RbCuMg3Te4 (Pm); HSEsol; calculated least direct gap 2.47 eV; calculated band gap with spin-orbit coupling 2.32 eV; density 3.83 g/cm³; energy above competing phases 33 meV/atom
ScAlO3 (R-3); HSE; volume 10.0 Å³/atom [lab value: ScAlO3 (Pnma): volume = 9.30 Å³/atom (293 K, diffraction)]
La₄O₄Se₃ (Amm2); Meep, on r2SCAN+rVV10 with the gap of HSE06; wire-grid extinction ratio at 193 nm 38.1 dB; wire-grid transmittance at 193 nm 25 %
Co₂YSi₂ (I4/mmm), (103) surface, spin polarization neglected; GGA-PBEsol; work function 4.20 eV
BiMg₄SrBaAs₃ (C2/m), wavelength: 580, thickness: 500, diameter: 5, bias: 0, gap: HSE06, bands: semilocal; AMSET (on r2SCAN's bands); mobility of electrons in the photodiode 85.6 cm²/(V s); mobility of holes in the photodiode 52.9 cm²/(V s)
AlInZn₃O₆ (R3m); r2SCAN, at 300 K with vibrations; volume at 300 K with vibrations by r2SCAN 11.54 Å³ per atom
TaTi₂O₃ (P6̄); r²SCAN; formation energy -2.38 eV/atom
RuN3Cl2 (P-1); DD-r2SCANH with spin-orbit coupling; excess of the least direct gap over the band gap by DD-r2SCANH 0.01 eV
PtCoNaO₄ (Pmmn); r²SCAN; magnetic moment 0.00 μB/atom
GaAg₂Rb₃SeS₃ (P2₁/c); r2SCAN+rVV10; magnetic moment 0.00 μB/atom
RhRu₃Sb₉Te₃ (R3), temperature: 300, grain: 50; r²SCAN; lattice thermal conductivity in its best direction at 300 K by the Boltzmann equation in r2SCAN 12.27 W/(m K); mean lattice thermal conductivity with one isotope of each element at 300 K by the Boltzmann equation in r2SCAN 12.14 W/(m K); share of the heat-carrying phonons' scattering that is by four-phonon collisions at 300 K by the Boltzmann equation in r2SCAN 3.3 %; free path beyond which half of the heat is carried at 300 K by the Boltzmann equation in r2SCAN 193.9 nm; lattice thermal conductivity along a at 300 K by the Boltzmann equation in r2SCAN 11.67 W/(m K); lattice thermal conductivity along b at 300 K by the Boltzmann equation in r2SCAN 11.67 W/(m K)
Ta₃Zr₈SbO₂₆ (Pnc2), (101) surface; GGA-PBEsol (remark: may be polar); surface energy 1.64 J/m2